Calculated properties

## B1 zinc(II) selenide, under biaxial strain of +3% in the (001) plane, other dimensions fixed
r²SCAN results
remark: without LO-TO splitting
highest-frequency Γ mode without LO–TO splitting: 63 1/cm
observed: unstrained ZnSe (zincblende, F-43m): highest zone-centre phonon = 207 cm⁻¹ (Raman scattering)

## MgSc3O in Pm-3m, +4.5% shear strain between [110] and [001]
r²SCAN results
remark: without LO-TO splitting
highest-frequency Γ mode without LO–TO splitting: 413 1/cm

## KCoO2 in P4/nmm, +1% biaxial strain in the (001) plane
PET-OMat-S (machine-learned potential) results
remark: not the ground state; without LO-TO splitting
highest-frequency Γ mode without LO–TO splitting: 749 1/cm

## La2AgSi in Fm-3m
PET-OMAD-S (machine-learned potential) results
remark: without LO-TO splitting
highest-frequency Γ mode without LO–TO splitting: 185 1/cm

## Ge2Si3C2 in R3m, no. 160, at 2 GPa
r²SCAN results
remark: without LO-TO splitting
highest-frequency Γ mode without LO–TO splitting: 786 1/cm

## AlB2-type ZrB2 in P6/mmm, +4.5% shear strain between [0001] and [1-100]
PET-MAD-S 1.6 (machine-learned potential) results
remark: without LO-TO splitting
highest-frequency Γ mode without LO–TO splitting: 702 1/cm

## BeZn2S3 in P3m1, at 1 GPa
r²SCAN results
remark: without LO-TO splitting
highest-frequency Γ mode without LO–TO splitting: 595 1/cm

## Ge5Si2C in Cmm2, no. 35, at 12 GPa
HSE results
remark: without LO-TO splitting
highest-frequency Γ mode without LO–TO splitting: 698 1/cm

## BeAg2SnO4 in I-4
MACE-MPA-0 (machine-learned potential) results
remark: without LO-TO splitting
highest-frequency Γ mode without LO–TO splitting: 663 1/cm

## CaMgO2 (calcium magnesium oxide) in P3_121, no. 152
HSE results
remark: without LO-TO splitting
highest-frequency Γ mode without LO–TO splitting: 641 1/cm

## Cs2RbRhF6 in R-3, no. 148, +2.25% [11-20]/[0001] shear strain
r²SCAN results
remark: without LO-TO splitting
highest-frequency Γ mode without LO–TO splitting: 544 1/cm

## D022 tantalum trialuminide in I4/mmm, no. 139, under biaxial strain of +2% in the (001) plane, other dimensions fixed
GGA-PBEsol results
remark: without LO-TO splitting
highest-frequency Γ mode without LO–TO splitting: 330 1/cm

## BaSrZnGa in R3m, no. 160
PET-OMat-S (machine-learned potential) results
remark: without LO-TO splitting
highest-frequency Γ mode without LO–TO splitting: 162 1/cm

## ilmenite-type zinc metastannate in R-3, no. 148, +1.5% equibiaxial strain in (0001)
r²SCAN results
remark: without LO-TO splitting
highest-frequency Γ mode without LO–TO splitting: 616 1/cm

## Li2ScGaS4 in I-4, no. 82
r2SCAN+D3(BJ)-ATM results
remark: without LO-TO splitting
highest-frequency Γ mode without LO–TO splitting: 374 1/cm

## NbMo2Rh in Ama2, no. 40
PET-OMAD-S (machine-learned potential) results
remark: without LO-TO splitting
highest-frequency Γ mode without LO–TO splitting: 273 1/cm

## MgLaY in I4mm, no. 107, +2.25% [110]/[001] shear strain
r²SCAN results
remark: without LO-TO splitting
highest-frequency Γ mode without LO–TO splitting: 223 1/cm

## Sn2SiGe3 in P3m1, no. 156
PET-OMat-S (machine-learned potential) results
remark: without LO-TO splitting
highest-frequency Γ mode without LO–TO splitting: 329 1/cm

## Ir4NbV3 in I4/mmm
r²SCAN results
remark: without LO-TO splitting
highest-frequency Γ mode without LO–TO splitting: 272 1/cm

## In4Al2NSbAs4 in Pm, no. 6, [100] axis strained by +1.5%, remaining dimensions unchanged
PET-MAD-S 1.6 (machine-learned potential) results
remark: without LO-TO splitting
highest-frequency Γ mode without LO–TO splitting: 482 1/cm

## ordered Mg0.5Zn0.5BeS2 in P-42m, no. 111, -1% equibiaxial strain in (001)
GGA-PBEsol results
remark: without LO-TO splitting
highest-frequency Γ mode without LO–TO splitting: 569 1/cm

## ordered Al0.8Ga0.2N in Immm, no. 71
GGA-PBEsol results
remark: without LO-TO splitting
highest-frequency Γ mode without LO–TO splitting: 770 1/cm

## LiIBr2 in P6_3/mmc, no. 194, under uniaxial strain of +2% in the [1-100] direction
r²SCAN results
remark: without LO-TO splitting
highest-frequency Γ mode without LO–TO splitting: 254 1/cm

## YRuIn5 in P4/mmm, no. 123
PET-MAD-S 1.6 (machine-learned potential) results
remark: without LO-TO splitting
highest-frequency Γ mode without LO–TO splitting: 204 1/cm

## Sn2PbSi5 in P-42m, no. 111, under uniaxial strain of -1.5% in the [001] direction
r²SCAN results
remark: without LO-TO splitting
highest-frequency Γ mode without LO–TO splitting: 427 1/cm

## Cs2AlCl5 in I4mm, no. 107
r2SCAN+D4 results
remark: without LO-TO splitting
highest-frequency Γ mode without LO–TO splitting: 447 1/cm

## ordered Sn0.5Ge0.5S0.75Se0.25 in Cm, no. 8, +2% equibiaxial strain in (001)
PET-OMat-S (machine-learned potential) results
remark: without LO-TO splitting
highest-frequency Γ mode without LO–TO splitting: 243 1/cm

## K2SeSO5 in P1, no. 1
HSE results
remark: without LO-TO splitting
highest-frequency Γ mode without LO–TO splitting: 1148 1/cm

## Hf4N in Cmmm, no. 65, in the Ti4N lattice
HSE results
remark: without LO-TO splitting
highest-frequency Γ mode without LO–TO splitting: 717 1/cm

## Ta4Mo in R-3m, no. 166
GGA-PBEsol results
remark: without LO-TO splitting
highest-frequency Γ mode without LO–TO splitting: 207 1/cm

## In6PSb5 in C222, no. 21, +6.75% [100]/[010] shear strain
r²SCAN results
remark: without LO-TO splitting
highest-frequency Γ mode without LO–TO splitting: 292 1/cm

## AgSn2Br5 in C2/c, no. 15
GGA-PBEsol results
remark: without LO-TO splitting
highest-frequency Γ mode without LO–TO splitting: 149 1/cm